DFT results

orthorhombic ordered Cs$_2$CaCl$_2$I$_{0.5}$Br$_{1.5}$ in Amm2, +1% [010] uniaxial strain, lateral dimensions fixed by r2SCAN (remark: doubtful) → hole mass (harmonic mean over directions) 1.859 m_e
AgPdNiGa in Pmmm by HSE12s → calculated band gap 0.0 eV
C14H9I in Pnma, at 3 GPa by r²SCAN+D3(BJ) → volume 10 Å³ per atom [lab value: C14H9I (Pnma) at ambient pressure: volume = 11.48 Å³/atom (293 K, diffraction)]
cubic AgTi$_3$ in Pm$\bar{3}$m by PBEsol → energy of formation 0.1 eV per atom